DFT (LDA) run on Li2CdSi (Fm-3m) finished: formation energy = -0.2 eV per atom
GW (G0W0 from PBEsol) run on Ag2HgSiS4 (Pmn21) finished: calculated band gap = 1.3 eV
DFT-r2SCAN run on Mg6ZnAl (Amm2) finished: calculated band gap = 0.0 eV
DFT-PBEsol run on UCu2As2 (P-3m1) finished: volume = 18 Å³ per atom
DFT-r2SCAN run on Ti4PdCu (P4/mmm), using the Zr4PdCu cell parameters finished: mean distance to the nearest neighbour = 2.937 Å, mean distance from the Ti site to its 13 nearest neighbours = 3.108 Å
HSEsol run on TiVCr (Imma), using the TiTaCr cell parameters finished: density of states within about 0.2 eV of the Fermi level = 0.714 states/eV per atom
SCAN0 run on C2HCl5 (Pnma), +2.4% uniaxial deformation along [001], cell otherwise fixed finished: calculated band gap = 7.2 eV
DFT-HSE06 run on CrIBr2 (C2), spins antiparallel between neighbouring (001) planes (remark: doubtful: it includes the strain energy of another functional's geometry) finished: energy relative to the ferromagnetic start = -1.13 meV per Cr atom
rVV10 run on ordered Zr0.25Ti0.75S2 (C2/m) finished: energy relative to the R-3m order = -0.238 meV/atom
optPBE-vdW run on W2MoTe6 (P-6m2) finished: formation energy = -0.1 eV per atom
DFT (LDA) run on AuAlSnSe4 (C2), C2 order finished: formation energy = -0.4 eV per atom
DFT-PBEsol run on Ag2SiTe3 (Imm2), +1.5% uniaxial deformation along [100], cell otherwise fixed finished: energy relative to the unstrained cell = 1.425 meV/atom, uniaxial stress, positive in tension = 1.051 GPa
DFT-HSE06 run on SrCaPb2Te4 (Imma) finished: formation energy = -1.2 eV per atom
OFR2 run on Zr4IrZn3 (Pmmm) finished: density of states within about 0.2 eV of the Fermi level = 0.620 states/eV per atom
rVV10 run on C7H5Br2NO2 (P-1), uniaxial strain ε = -3% along [001] finished: volume = 12 Å³ per atom; vs experiment: unstrained C7H5Br2NO2 (P-1): volume 12.35 Å³/atom (293 K, diffraction)
PET-MAD-S 1.6 (machine-learned potential) run on calcium molybdenum oxide (I41/a), pressurized to 16 GPa finished: shear modulus (Hill average) = 27.86 GPa, Young's modulus (Hill average) = 78.81 GPa, elastic constant C11 = 246.1 GPa, elastic constant C12 = 145.1 GPa, elastic constant C13 = 99.40 GPa, elastic constant C33 = 213.6 GPa; vs experiment: CaMoO4 (I41/a) at ambient pressure: shear modulus 40 GPa, Young's modulus 103 GPa, C11 144 GPa (single crystal, 293 K); CaMoO4 (powellite, I41/a) at ambient pressure: C33 127 GPa (single crystal, 298 K); CaMoO4 (tetragonal, I41/a) at ambient pressure: C12 66.4 GPa (single crystal, 298 K), C13 46.6 GPa (single crystal, 298 K)
DFT-PBEsol run on Sr4Zn (I4/mmm) finished: bulk modulus = 17 GPa
rVV10 run on C8H20Cu2I2N4S4 (P-1), +0.75% biaxial strain in the (010) plane (remark: doubtful: the cell isn't fully relaxed) finished: energy relative to the unstrained cell = 0.149 meV/atom, mean in-plane stress, positive in tension = 0.116 GPa
DFT-PBEsol run on Pt2Pb3 (P-3m1) finished: density of states within about 0.2 eV of the Fermi level = 0.438 states/eV per atom, shear modulus (Hill average) = 16.69 GPa, Young's modulus (Hill average) = 46.90 GPa, elastic constant C11 = 105.8 GPa, elastic constant C12 = 77.79 GPa, elastic constant C13 = 72.01 GPa
DFT-PBEsol run on CaRuFeP2 (I-4m2) finished: formation energy = -0.9 eV per atom
r2SCAN+rVV10 run on dimanganese nitride (P-31m) finished: density of states within about 0.2 eV of the Fermi level = 0.384 states/eV per atom, spin polarisation near the Fermi level = -6.14 %, largest spin moment on one atom = 2.499 μB; vs experiment: Mn2N (orthorhombic, Pbcn): ordered moment 1.6 μB (for Mn, 120 K)
r2SCAN+D3(BJ) run on HfZr2PtSe8 (P1) finished: hole mass (harmonic mean over directions) = 0.345 m_e, energy relative to the P2/m order = 13.97 meV/atom
PBEsol+DMFT run on Fe4CoNi2 (Fmm2), under biaxial strain of +2% in the (001) plane finished: largest lasting moment of a d shell in the paramagnet = 2.185 μB, largest instantaneous moment of a d shell = 2.546 μB
PET-MAD-S 1.6 (machine-learned potential) run on Co4Ru5 (I4/mmm), uniaxial strain ε = +1% along [110] finished: volume = 12 Å³ per atom
SevenNet-l3i5 (machine-learned potential) run on MnRu2Al3 (P4/mmm) finished: bulk modulus = 118 GPa
CHGNet 0.3.0 (machine-learned potential) run on RbCrSe2O8 (P-3) finished: bulk modulus = 22 GPa
DFT-r2SCAN run on Fe3Ni2 (R-3m) finished: density = 8.277 g/cm³, mean distance to the nearest neighbour = 2.490 Å, lattice constant a = 2.527 Å, lattice constant c = 31.01 Å, mean distance from the Fe site to its 12 nearest neighbours = 2.542 Å
DFT-PBEsol run on Ba2PVN4 (P4mm) finished: density = 5.821 g/cm³, mean distance to the nearest neighbour = 2.049 Å, lattice constant a = 3.938 Å, lattice constant c = 7.589 Å, mean distance from the P site to its 5 nearest neighbours = 1.980 Å
DFT-PBEsol run on NaLuTe2 (P3m1), ordered P3m1 structure with 38% unlike-atom pairs finished: volume = 30 Å³ per atom
DFT-r2SCAN run on MnCo2Mg3 (P4/mmm), using the MnCo2Tl3 cell parameters finished: transverse speed of sound in a polycrystal = 2.807 km/s, elastic Debye temperature = 349.9 K
DFT (LDA) run on CrCo (R-3m) (remark: doubtful: it includes the strain energy of another functional's geometry) finished: energy relative to the P4/mmm structure = 120.9 meV/atom
PET-OMat-S (machine-learned potential) run on Ti2V2C3 (R3m), under biaxial strain of +2% in the (0001) plane finished: energy relative to the unstrained cell = 11.36 meV/atom, mean in-plane stress, positive in tension = 8.101 GPa